Simulation summary

r2SCAN gives Zn3As2 (R3m) a volume per atom of 20.3 Å³/atom. Experiment gives Zn3As2 (Pn-3m) a volume of 19.61 Å³/atom (diffraction).

HSE06+D3 gives SO₃I₂Cl (#12) a volume per atom of 22.4 Å³/atom.

r2SCAN+U predicts that yttrium niobate (#46) has a volume per atom of 12.3 Å³/atom. In the lab, YNbO4 (C2/c) shows a volume of 12.22 Å³/atom (diffraction).

r2SCAN predicts that K₃Fe₅O₁₀ (#8) has a volume per atom of 13.1 Å³/atom.

r2SCAN predicts that Th₂Pt₃Si₅ (#72) has a volume per atom of 17.9 Å³/atom.

r2SCAN+U gives CsNaCoO₃ (#63) a volume per atom of 15.0 Å³/atom.

r2SCAN predicts that LiCa₂OsO₆ (#14) has a volume per atom of 11.4 Å³/atom.

r2SCAN+rVV10 predicts that ZrVTe (#129) has a volume per atom of 22.7 Å³/atom.

HSE06 predicts that Sr₂PtO₃ (#71) has a volume per atom of 15.2 Å³/atom.

r2SCAN predicts that Li₄Ru₅Ge₃ (#156) has a volume per atom of 12.8 Å³/atom.

r2SCAN predicts that Zn₃Ir₄Te₉ (#146) has a volume per atom of 24.8 Å³/atom.

r2SCAN predicts that LaNi (Fm-3m) has a volume per atom of 24.2 Å³/atom.

PBE predicts that Y₃MnTe₆ (#146) has a volume per atom of 33.5 Å³/atom.

r2SCAN gives AgMnF₄ (#14) a volume per atom of 13.0 Å³/atom.

r2SCAN gives ScMoOs₂B₂ (#189) a volume per atom of 12.1 Å³/atom.

r2SCAN+rVV10 predicts that TlAgCdSe₂ (#26) has a volume per atom of 25.9 Å³/atom.

HSE06 predicts that elpasolite-type K₂NaGaF₆ (#225) has a volume per atom of 14.3 Å³/atom.

r2SCAN predicts that RbAgPd₂O₄ (#139) has a volume per atom of 15.1 Å³/atom.

r2SCAN gives LuTiSn (I4/mmm) (no spin) a volume per atom of 23.0 Å³/atom.

r2SCAN+rVV10 gives AgAuTcI₆ (#146) a volume per atom of 33.0 Å³/atom.

r2SCAN predicts that TlYI₄ (#13) has a volume per atom of 46.6 Å³/atom.

r2SCAN gives Lu₂AuO₂I₃ (#2) a volume per atom of 29.5 Å³/atom.

r2SCAN predicts that Na₄BaO₃ (#44) has a volume per atom of 17.7 Å³/atom.

r2SCAN gives ThPt (#62) a volume per atom of 24.6 Å³/atom.

r2SCAN predicts that K₅Cu₄O₉ (#71) has a volume per atom of 17.8 Å³/atom.

r2SCAN gives K₂NaFeO₂ (#72) a volume per atom of 17.9 Å³/atom.

r2SCAN gives ReMn₃C (#123) a volume per atom of 12.7 Å³/atom.

r2SCAN gives CaIr3B2 (P6/mmm) a volume per atom of 13.3 Å³/atom.

r2SCAN gives RbLaMg₇As₆ (#146) a volume per atom of 24.4 Å³/atom.

r2SCAN predicts that AcPuO₄ (#166) has a volume per atom of 14.6 Å³/atom.

r2SCAN+rVV10 gives Y₆RuI₁₀ (#2) a volume per atom of 36.8 Å³/atom.

r2SCAN gives ScNiAl (Imma) a volume per atom of 15.3 Å³/atom.